DFT results

Al<sub>2</sub>GaScO<sub>6</sub> [R3], neutral Sc vacancy defect, calculated in a cell of 40 atoms / DFT (PBEsol) / net spin moment of the cell 3 μB / largest spin moment on one atom 0.379 μB
rutile germania(100) slab, 6.7 Å thick / HSE06 hybrid DFT / calculated band gap 3.73 eV [measured: bulk GeO2 (rutile, P42/mnm): band gap = 4.6 eV]
germanane (germanium monohydride) [P-3m1] / rev-vdW-DF2 / calculated smallest direct gap 0.716 eV
Mn<sub>3</sub>MgLi<sub>2</sub>O<sub>8</sub> [R-3m], neutral Li vacancy defect, calculated in a cell of 28 atoms / vdW-DF / net spin moment of the cell 17 μB / largest spin moment on one atom 2.748 μB
AlGa<sub>3</sub>In<sub>2</sub>Sb<sub>6</sub> [P3m1] / r2SCAN meta-GGA / lattice constant a 4.441 Å / lattice constant c 21.80 Å
Si<sub>4</sub>C<sub>3</sub>Ge [P-43m], P-for-C substitution, 1 out of 12 / DFT (PBE) / density of states within about 0.4 eV of the Fermi level 0.053 states/eV per atom
W<sub>3</sub>Ta<sub>2</sub>(010) slab [Fmmm], 6.8 Å thick / DFT (PBE) / work function 4.83 eV
Ga5AlP6 [P3m1], neutral P vacancy (site 5 of 6), 48-atom cell, from the pure elements / DFT-LDA (remark: doubtful: it includes the strain energy of another functional's geometry) / formation energy 3.41 eV
ordered Sn<sub>0.5</sub>Ge<sub>0.25</sub>Si<sub>0.25</sub> [P3m1] / GFN1-xTB (tight binding) / shear modulus (Hill average) 16.12 GPa / Young's modulus (Hill average) 44.13 GPa / elastic constant C11 72.13 GPa / elastic constant C12 48.11 GPa / elastic constant C13 39.83 GPa / elastic constant C33 111.5 GPa
ordered W<sub>0.5</sub>Mo<sub>0.5</sub>SSe [P-6m2], Fe-for-Mo substitution, 1 out of 4 / HSEsol (remark: doubtful: the moment doesn't fit the electron count, so bands are partly filled on this k-mesh) / calculated widest gap near the Fermi level 0.423 eV / calculated gap between filled and empty levels 0.000 eV / net spin moment of the cell 2.5 μB / largest spin moment on one atom 3.093 μB [measured: W0.5Mo0.5SSe (alloy, P63/mmc): optical gap = 1.74 eV (nanostructure, UV-Vis absorbance)]
ordered MoSe<sub>1.25</sub>S<sub>0.75</sub> [Cm] / PBE+D3(BJ) / hole mass (harmonic mean over directions) 0.841 m_e
HfTi<sub>2</sub>CN<sub>2</sub> [Immm] / MACE-MPA-0 (machine-learned potential) / bulk modulus 272 GPa
SrCaH4, (010) film, about 14 Å thick (on the ordered crystal's own axes), with Br for the outermost H / r2SCAN meta-GGA / electron affinity 2.50 eV
Mo<sub>3</sub>TeSe<sub>5</sub>, freestanding sheet / PET-OMat-S (machine-learned potential) (remark: doubtful: the cell and its end members may not have kept one structure) / energy of mixing from MoTe2 and MoSe2 as such sheets 5.655 meV/atom
In<sub>2</sub>SbBi [P4mm], freestanding sheet, layer number N = 1 / PET-OMat-S (machine-learned potential) (remark: doubtful: it includes the strain energy of another functional's geometry) / formation energy 0.13 eV per atom
ordered In<sub>2</sub>Te<sub>2.5</sub>S<sub>0.5</sub> [Cm], neutral Te vacancy defect (site 3 of 3), pure-element reservoirs, 30-atom supercell / r2SCAN meta-GGA / formation energy 1.04 eV
Na2LiRh3O6 [C2/m] / DFT (PBEsol) (remark: doubtful: it includes the strain energy of another functional's geometry) / formation energy -1.23 eV per atom
ordered Mg<sub>0.875</sub>Zn<sub>0.125</sub>O [Cmmm], N-for-O substitution (site 3 of 4), 1 out of 16 / DFT (PBE) (remark: doubtful: it includes the strain energy of another functional's geometry) / substitution energy 5.67 eV
Al<sub>6</sub>P<sub>2</sub>As<sub>3</sub>Sb [Cm] / r2SCAN meta-GGA (remark: doubtful) / mean electron effective mass 0.33 electron masses
CdSb [Pbca], (010) surface, 4.1 Å film / r2SCAN meta-GGA / surface energy 0.33 J/m²
rock-salt zirconium mononitride, O-for-N substitution, 1 out of 16 / DFT (PBE) / density of states within about 0.4 eV of the Fermi level 0.309 states/eV per atom
Al2AsSb [R3m], (11-20) surface, 10.5 Å film / DFT (PBEsol) / mean distance to the nearest neighbour 2.501 Å / distance between the film's outermost nuclei 9.241 Å / shortest distance between two atoms 2.428 Å
yttrium dialuminide [Fd-3m], neutral Al vacancy defect, calculated in a cell of 48 atoms / r²SCAN+D3(BJ)-ATM (remark: doubtful: the average over energy may be far from the value at the Fermi level itself, and can even change the other way) / density of states within about 0.4 eV of the Fermi level 0.501 states/eV per atom
Ni<sub>3</sub>Pd<sub>2</sub> [C2/m] / MEAM (force field) / bulk modulus 187 GPa
NiPdSi<sub>2</sub> [P2<sub>1</sub>/m], neutral Pd interstitial, calculated in a cell of 32 atoms / r2SCAN meta-GGA / density of states within about 0.4 eV of the Fermi level 0.290 states/eV per atom
SnPbO<sub>2</sub> [P4/nmm] / PET-OMAD-S+D3(BJ) (machine-learned potential) / volume 17.3 Å³ per atom
ordered Sn<sub>0.25</sub>Ge<sub>0.75</sub>Se<sub>0.5</sub>Te<sub>0.5</sub> [R3m], neutral Ge-on-Te antisite (3-fold site), pure-element reservoirs, 32-atom supercell / rev-vdW-DF2 / formation energy 1.33 eV
Li16Nb2N8O [R-3] / DFT (PBE) / formation energy -0.93 eV per atom
CuCo(11-20) slab [P-6m2], 5.0 Å thick / DFT (PBE) / surface energy 1.90 J/m²
ZrSiO4, (001) film, about 13 Å thick, with S for the outermost O / DFT (PBEsol) / electron affinity 4.63 eV
ordered Hf<sub>0.5</sub>Ti<sub>0.5</sub>O<sub>2</sub>(010) slab [P2/c], 11.2 Å thick / HSE06 hybrid DFT / ionization potential 8.75 eV
CoNiSi2, (010) film, about 12 Å thick (on the ordered crystal's own axes), with Pt for the outermost Co / r2SCAN meta-GGA / work function 4.62 eV